Computed values

Q: What does r2SCAN+rVV10 give for hexagonal CsNaHfF6 (No. 186)?
A: The volume is 20 Å³/atom.

Task: estimate the r2SCAN result for tetragonal Li2PbSn2 (No. 123).
Answer: width of the hyperbolic range of photon energy 0.00 eV, chroma C* 2, lightness L* 94, redness a* -2, yellowness b* -1 and least plasma energy over polarisations 6.23 eV

Q: What does r2SCAN give for LiSr2AlSi2 (Pmc21)?
A: The magnetic moment is 0.0 μB/atom.

Task: estimate the HSE06 result for Ba2SrAsN (Ama2).
Answer: calculated least direct gap 1.60 eV, density 5.12 g/cm³ and energy above competing phases 31 meV/atom

Task: estimate the r2SCAN, from the Fermi surface result for tetragonal TaIr (No. 141).
Answer: mean plasma frequency 5.14 eV

Task: estimate the r2SCAN+rVV10 result for rhombohedral CsTlBi2S4 (No. 166).
Answer: formation energy -0.7 eV/atom

Q: What does r2SCAN+rVV10 give for monoclinic Rb2Cd3InAs4 (No. 8)?
A: The density is 5.36 g/cm³, the energy above competing phases is 24 meV/atom, the cohesive energy is 2.47 eV/atom and the states at Fermi level is 0.30 per eV per atom.

Task: estimate the r2SCAN+rVV10 result for monoclinic TiOF2 (No. 9).
Answer: density 3.43 g/cm³, energy above competing phases -32 meV/atom and cohesive energy 5.95 eV/atom
In the lab, TiOF2 (cubic, Pm-3m) shows a density of 3.09 g/cm³ (X-ray diffraction).

Task: estimate the r2SCAN+rVV10 result for Cs2AlBS4 (Fddd).
Answer: static dielectric constant 8

Task: estimate the HSE06 result for trigonal BaSb2O6 (No. 162).
Answer: magnetic moment 0.0 μB/atom

Task: estimate the G0W0 from r2SCAN (with r2SCAN's spin-orbit coupling added) result for tetragonal LaBi2O4Cl (No. 123).
Answer: calculated least direct gap by G0W0 with spin-orbit coupling 2.70 eV and calculated excess of the least direct gap over the band gap by G0W0 with spin-orbit coupling 0.31 eV

Q: What does r2SCAN+rVV10 give for orthorhombic Mg2HgTe3 (No. 44)?
A: The calculated Kane energy of the transition across the least direct gap is 3.86 eV and the calculated height of the onset of absorption above the band gap is 0.08 eV.

Q: What does r2SCAN give for rhombohedral LiSbO3 (No. 161)?
A: The hole mass in the heaviest direction is 3.09 mₑ, the holes' distance to the next band at their edge is 0.18 eV, the electrons' least distance to the next band, among the states near their edge is 4.68 eV and the holes' least distance to the next band, among the states near their edge is 0.00 eV.

Task: estimate the DD-r2SCANH with spin-orbit coupling result for hexagonal NaSrP (No. 189).
Answer: excess of the least direct gap over the band gap by DD-r2SCANH 0.00 eV

Task: estimate the r2SCAN+rVV10 result for monoclinic Ra2LaI4Br3 (No. 4).
Answer: lowest optical vibration 22 cm⁻¹ and top vibration frequency 163 cm⁻¹

Task: estimate the r2SCAN result for orthorhombic HoScB4 (No. 47) (remark: 4f moments left out).
Answer: magnetic moment 0.0 μB/atom

Q: What does r2SCAN give for TaNiH3 (Cmcm)?
A: The calculated band gap is 0.0 eV.

Task: estimate the r2SCAN result for tetragonal YCu2Ge2 (No. 139).
Answer: volume 17 Å³/atom

Q: What does HSE06 give for tetragonal RbSn2Cl5 (No. 140)?
A: The calculated least direct gap is 3.88 eV.

Q: What does HSE06 give for trigonal SrZn2N2 (No. 164)?
A: The calculated least direct gap is 1.72 eV.
In experiments on it, the band gap is 1.6 eV (powder).

Task: estimate the r2SCAN result for Ba2Rh3Cd (R-3m).
Answer: volume 22 Å³/atom

Task: estimate the r2SCAN+rVV10 result for tetragonal Be2GeSe4 (No. 82).
Answer: magnetic moment 0.0 μB/atom

Task: estimate the r2SCAN+D3 result for orthorhombic BaICl (No. 62).
Answer: magnetic moment 0.0 μB/atom

Q: What does r2SCAN give for HfSbTe (Immm)?
A: The resistivity at 300 K of a square wire 8 nm wide in r2SCAN is 87.3 μΩ cm.

Task: estimate the r2SCAN+rVV10 result for monoclinic RbGeBr3 (No. 9).
Answer: volume 34 Å³/atom
Measurements on RbGeBr3 (Pna21) find a volume of 34.80 Å³/atom (diffraction).

Task: estimate the Boltzmann equation in r2SCAN result for rhombohedral LuTaN2 (No. 160) (temperature: 300).
Answer: mean lattice thermal conductivity in r2SCAN at 300 K 80.0 W/(m K)

Q: What does r2SCAN give for Ca2TiSiO6 (Fm-3m)?
A: The density is 4.11 g/cm³, the energy above competing phases is 82 meV/atom and the cohesive energy is 6.34 eV/atom.

Task: estimate the phonons alone in PBEsol, at 300 K result for hexagonal La2Cu2Br (No. 187).
Answer: mean free path of electrons at 300 K 2.3 nm

Task: estimate the r2SCAN result for KLiTiO3 (Cmcm).
Answer: electron effective mass 2.15 m_e

Task: estimate the GW (G0W0 from r2SCAN) result for monoclinic Hg3Cl2 (No. 12) (start: r²SCAN).
Answer: calculated band gap 2.4 eV

Task: estimate the r2SCAN result for hexagonal Cs2Pt (No. 194).
Answer: electronic permittivity 6.23, lowest optical vibration at Γ 23 cm⁻¹, highest vibration at Γ, with the longitudinal shift 86 cm⁻¹ and mean frequency of the polar vibrations 28 cm⁻¹

Q: What does r2SCAN give for Lu3NiGa3Ge2 (P-62m)?
A: The magnetic moment is 0.0 μB/atom.